Crystal; Symmetry; experimental value; Theory; Remark; Result
tetragonal SnGa2Mn5; #139; -; DFT (r2SCAN); the magnetic order is undecided; "largest local moment 4.02 Bohr magnetons; J_s 0.00 T; unsigned degree of spin polarisation at E_F 0.00 %; energy by which FM order is favored over the best competing order -70 meV per magnetic atom"
tetragonal Ni3CoFe; #123; -; DFT (r2SCAN); -; "largest local moment 3.17 Bohr magnetons; J_s 1.51 T; unsigned degree of spin polarisation at E_F 52 %; energy by which FM order is favored over the best competing order 19 meV per magnetic atom"
hexagonal Co2Dy2I; #194; -; DFT (r2SCAN); "4f moments left out; the magnetic order is undecided"; "largest local moment 1.65 Bohr magnetons; J_s 0.28 T; unsigned degree of spin polarisation at E_F 19 %; energy by which FM order is favored over the best competing order 3 meV per magnetic atom"
tetragonal Ni9Mn2Nb; #123; -; DFT (r2SCAN); the magnetic order is undecided; "largest local moment 3.67 Bohr magnetons; J_s 0.95 T; unsigned degree of spin polarisation at E_F 18 %; energy by which FM order is favored over the best competing order 0.0 meV per magnetic atom"
monoclinic V4CaO6; #11; -; r²SCAN+U; -; "largest local moment 1.77 Bohr magnetons; J_s 0.00 T; energy by which FM order is favored over the best competing order -138 meV per magnetic atom"
monoclinic Ru3Mg2O8; #12; -; DFT (r2SCAN); the magnetic order is undecided; "largest local moment 1.14 Bohr magnetons; J_s 0.33 T; unsigned degree of spin polarisation at E_F 99 %; energy by which FM order is favored over the best competing order 2 meV per magnetic atom"
monoclinic Ta16NiBa7O48; #8; -; B3LYP; the magnetic order is undecided; "largest local moment 1.68 Bohr magnetons; J_s 0.02 T"
monoclinic WNb3Se8; #8; -; r²SCAN+rVV10; the magnetic order is undecided; "largest local moment 0.47 Bohr magnetons; J_s 0.04 T; unsigned degree of spin polarisation at E_F 90 %; energy by which FM order is favored over the best competing order 0.0 meV per magnetic atom"
Zn4Fe4Rh3TiO16; P-1; -; r²SCAN+U; -; "largest local moment 4.00 Bohr magnetons; J_s 0.00 T; energy by which FM order is favored over the best competing order -6 meV per magnetic atom"
monoclinic Al9Mn3Ca; #12; -; DFT (r2SCAN); -; "largest local moment 2.83 Bohr magnetons; J_s 0.00 T; unsigned degree of spin polarisation at E_F 0.00 %; energy by which FM order is favored over the best competing order -13 meV per magnetic atom"
FeVSbO6; P42nm; -; r²SCAN+U; the magnetic order is undecided; "largest local moment 4.01 Bohr magnetons; J_s 0.00 T; energy by which FM order is favored over the best competing order -27 meV per magnetic atom"
Sr15Ni16TaO48; P1; -; r²SCAN+U; the magnetic order is undecided; "largest local moment 0.90 Bohr magnetons; J_s 0.01 T; energy by which FM order is favored over the best competing order 0.0 meV per magnetic atom"
cubic BiSnTi6; #200; -; DFT (r2SCAN); -; "largest local moment 0.72 Bohr magnetons; J_s 0.48 T; unsigned degree of spin polarisation at E_F 40 %; energy by which FM order is favored over the best competing order 12 meV per magnetic atom"
perovskite-type Rh3EuB; -; -; r²SCAN+rVV10; -; "largest local moment 6.48 Bohr magnetons; J_s 0.87 T; unsigned degree of spin polarisation at E_F 70 %; energy by which FM order is favored over the best competing order 45 meV per magnetic atom"
GaRuO4; Cmmm; -; DFT (r2SCAN); -; "largest local moment 1.51 Bohr magnetons; J_s 0.00 T; unsigned degree of spin polarisation at E_F 0.00 %; energy by which FM order is favored over the best competing order -31 meV per magnetic atom"
tetragonal Co4MnGe6; #121; -; DFT (r2SCAN); the magnetic order is undecided; "largest local moment 4.27 Bohr magnetons; J_s 0.37 T; unsigned degree of spin polarisation at E_F 0.00 %; energy by which FM order is favored over the best competing order 4 meV per magnetic atom"
monoclinic Ni15CrSb4; #11; -; DFT (r2SCAN); -; "largest local moment 2.82 Bohr magnetons; J_s 0.00 T; unsigned degree of spin polarisation at E_F 0.00 %; energy by which FM order is favored over the best competing order -25 meV per magnetic atom"
Fe6GaAl5; Cmmm; -; DFT (r2SCAN); -; "largest local moment 2.49 Bohr magnetons; J_s 0.00 T; unsigned degree of spin polarisation at E_F 0.00 %; energy by which FM order is favored over the best competing order -121 meV per magnetic atom"
Ti4Cu2In5; I4/mmm; -; DFT (r2SCAN); -; "largest local moment 0.64 Bohr magnetons; J_s 0.00 T; unsigned degree of spin polarisation at E_F 0.00 %; energy by which FM order is favored over the best competing order -20 meV per magnetic atom"
La2NiMnO6; P21/c; "saturation moment per atom 0.425 μB (B-site ordered monoclinic double perovskite, ceramic, 10 K, SQUID-VSM magnetometry); La2NiMnO6 (double perovskite): ordered moment 3 μB (ceramic, for Mn, neutron diffraction)"; r²SCAN+U; -; "largest local moment 2.73 Bohr magnetons; J_s 0.50 T; energy by which FM order is favored over the best competing order 30 meV per magnetic atom"
trigonal Nb2TiO6; #150; -; DFT (r2SCAN); -; "largest local moment 0.57 Bohr magnetons; J_s 0.23 T; energy by which FM order is favored over the best competing order 38 meV per magnetic atom"
monoclinic Au3Pd8; #12; -; DFT (r2SCAN); the magnetic order is undecided; "largest local moment 0.29 Bohr magnetons; J_s 0.14 T; unsigned degree of spin polarisation at E_F 49 %; energy by which FM order is favored over the best competing order 3 meV per magnetic atom"
monoclinic OsNi15Sr16O48; #8; -; r²SCAN+U; -; "largest local moment 1.57 Bohr magnetons; J_s 0.00 T; energy by which FM order is favored over the best competing order -41 meV per magnetic atom"
Mo2S3; P21/m; -; r²SCAN+rVV10; the magnetic order is undecided; "largest local moment 0.10 Bohr magnetons; J_s 0.02 T; unsigned degree of spin polarisation at E_F 31 %; energy by which FM order is favored over the best competing order 3 meV per magnetic atom"